Simulation summary

crystal, space group, case, functional, remark, result, experiment
Mg30CoAlO32, "P4/mmm, no. 123", -, r²SCAN+U, -, average volume per atom 9.3 Å3/atom, -
Mg3HgTe4, P-43m, temperature: 300, HSE, -, "HSE06 BTE lattice thermal conductivity κL in the best-conducting direction at 300 K 3.03 W/mK; mean lattice contribution to the thermal conductivity at 300 K with all elements monoisotopic (Boltzmann equation, HSE06) 3.09 W/mK; fraction of the scattering of heat-carrying phonons arising from four-phonon (4ph) processes in an HSE06 Boltzmann transport calculation at 300 K 22.3 %; Λ50 at 300 K (phonon BTE, HSE06) 51.1 nm; lattice thermal conductivity along the a axis at 300 K from the Boltzmann transport equation with HSE06 3.03 W/mK; BTE-calculated LTC along the b axis at 300 K using HSE06 3.03 W/mK", -
BaZnMoF7, "P21/c, no. 14", -, r²SCAN, -, TDDFT reflectance at 58.4 nm 10.68 %; TDDFT reflectance at 30.4 nm 0.78 %; TDDFT absorption depth at 58.4 nm 6.4 nm; TDDFT absorption depth at 30.4 nm 15.7 nm, -
chalcopyrite ZnSiP2, I-42d, -, Boltzmann equation in r²SCAN, -, "Wigner coherence term as a fraction of the total lattice thermal conductivity at 300 K (r2SCAN, Boltzmann transport) 0.58 %; max-to-min anisotropy ratio of the phonon thermal conductivity at 300 K from r²SCAN BTE calculations 1.01; lowest directional κL at 300 K (r2SCAN, phonon BTE) 27.68 W/mK; average frequency-normalised phonon linewidth at 300 K (Boltzmann transport, r2SCAN) 0.62 %; average lattice thermal conductivity at 300 K (r2SCAN) 27.7 W/mK", -
YSc2N3, "P-3m1, no. 164", -, HSE, -, calculated energy gap 0.91 eV, -
NaSrAs, "P-62m, no. 189", "bands: r2scan, direction: fastest, kelvin: 300, field: 100, length: 50", Monte Carlo on r²SCAN's valleys, -, "maximum electron drift velocity 1.17 10⁷ cm/s; applied field needed to bring electrons to 90% of their highest drift velocity 30 kV/cm; field E_peak of maximum electron drift velocity 40 kV/cm; drop in electron drift velocity from its peak to its value at twice the peak field 28 %; v_drift (electrons, F = 100 kV/cm) 0.74 10⁷ cm/s; average electron energy at 100 kV/cm 0.540 eV", -
(110) ZnIn2SnSb4 surface, "I-42m, no. 121", -, r²SCAN, -, specific surface energy 0.49 J m-2, -
ZrTi2O, Cmmm, -, r²SCAN, -, magnetic moment per atom 0.00 Bohr magnetons per atom, -
AgZn2GaSe4, "I-42m, no. 121", -, r²SCAN, -, "κL along the highest-κ direction at 300 K (r2SCAN, BTE) 3.14 W/mK; r2SCAN isotope effect P = (κ_pure − κ_nat)/κ_nat on the lattice thermal conductivity at 300 K 1.14 %", -
ZnGaPS, R3m, temperature: 300, Boltzmann equation in r²SCAN+rVV10, -, "directionally averaged lattice thermal conductivity κL at 300 K from the r2SCAN phonon BTE 34.33 W/mK; lowest directional κL at 300 K (r2SCAN, phonon BTE) 33.46 W/mK; max-to-min anisotropy ratio of the phonon thermal conductivity at 300 K from r²SCAN BTE calculations 1.08; average frequency-normalised phonon linewidth at 300 K (Boltzmann transport, r2SCAN) 1.15 %; Wigner coherence term as a fraction of the total lattice thermal conductivity at 300 K (r2SCAN, Boltzmann transport) 0.30 %", -
Cu2MgO3, "Cmmm, no. 65", -, r²SCAN+U, -, calculated direct band gap 1.71 eV, Cu2MgO3 (Pmmn): band gap 1.0 eV
TaNb12Al3, Pmmm, -, "the bands' velocities (r²SCAN, with PBEsol's spin-orbit correction)", -, "ωp (r2SCAN + SOC correction, if any) 2.87 eV", -
K2MnS2, "Ibam, no. 72", -, r²SCAN+rVV10, -, average volume per atom 26.1 Å3/atom, volume 27.06 Å³/atom (diffraction)
Pb2YSbO6, C2/c, -, "r²SCAN+rVV10 with the gap of HSE06, with independent particles", -, extinction coefficient κ of the film at a wavelength of 365 nm 0.00; thin-film refractive index (n) at λ = 365 nm 2.47, -
Nb7Mo5, P4/mmm, -, "r²SCAN, for the best-conducting or the mean polarisation", above a zero of ε1 at 3.38 eV that is too damped to count, lowest plasmon resonance energy (max-conductivity or avg. polarization) 11.01 eV, -
RbTl2Sn2, I4/mmm, -, r²SCAN+rVV10, -, shear modulus μ 12 GPa; modulus of elasticity in tension 32 GPa, -
(10-1) In6Se7 surface, "P21/m, no. 11", -, r²SCAN+rVV10, -, specific surface energy 0.48 J m-2, -
Ba2O(SO4), "C2/m, no. 12", -, r²SCAN0, -, calculated direct band gap 6.08 eV; mass density 4.58 g/cc; decomposition energy ΔEd (compound minus competing phases) 31 meV/atom, -
zircon-type hafnium silicate, -, -, Boltzmann equation in r²SCAN, -, "Wigner coherence term as a fraction of the total lattice thermal conductivity at 300 K (r2SCAN, Boltzmann transport) 2.00 %; max-to-min anisotropy ratio of the phonon thermal conductivity at 300 K from r²SCAN BTE calculations 1.15; lowest directional κL at 300 K (r2SCAN, phonon BTE) 19.34 W/mK; average frequency-normalised phonon linewidth at 300 K (Boltzmann transport, r2SCAN) 1.00 %; average lattice thermal conductivity at 300 K (r2SCAN) 20.3 W/mK", "thermal conductivity 13.3 W/(m K) (polycrystal, 97.6% dense, 303 K, laser flash and hot disk)"
Li2CaSiO4 (lithium calcium silicate), "I-42m, no. 121", "temperature: 300, mass of: Si, mass: 72.6", "Boltzmann equation in r²SCAN, with Si's mass set to 72.6", -, "relative coherence contribution to the lattice thermal conductivity at 300 K (BTE, r2SCAN, one element's mass changed) 4.00 %; Γ_4ph/Γ_total of heat-carrying phonons at 300 K (r2SCAN, BTE, mass of one element changed) 12.0 %; mean free path above which phonons carry half of the heat at 300 K (Boltzmann transport equation, r²SCAN, altered mass for one element) 19.8 nm; lattice thermal conductivity along the a axis at 300 K from the Boltzmann transport equation in r2SCAN with the atomic mass of one element changed 9.55 W/mK; κL along b at 300 K (r2SCAN, phonon BTE, modified mass for one element) 9.55 W/mK; phonon thermal conductivity in the c direction at 300 K from the BTE with r2SCAN force constants and one element assigned a different mass 6.18 W/mK", -
LaMo5O8, P21/c, -, GGA-PBEsol, -, shear modulus μ 89 GPa; modulus of elasticity in tension 235 GPa, -
HfWO4, "I41/amd, no. 141", start: r²SCAN, spin-polarised G₀W₀@r²SCAN, -, G0W0 quasiparticle energy of the lowest unoccupied d level measured from EC (r2SCAN start) 0.00 eV, -
(021) LaMoO4 surface, "P21/c, no. 14", -, r²SCAN, may be polar, specific surface energy 0.80 J m-2, -
Hg2Nb2O7, "Fd-3m, no. 227", -, "r²SCAN, harmonic", -, "frequency of the lowest-lying optic mode at the Brillouin-zone centre (r²SCAN, imaginary taken as negative) -108 cm⁻¹; maximum Γ-point phonon frequency ω_max (r²SCAN, no non-analytic term correction) 872 cm⁻¹; lowest phonon frequency at cell-doubling wave vectors from r2SCAN (negative values denote imaginary modes) -76 cm⁻¹; wavenumber of the largest imaginary mode at the r²SCAN level (written as negative, 0 if absent) -108 cm⁻¹; r²SCAN maximum phonon frequency ω_max 884 cm⁻¹", -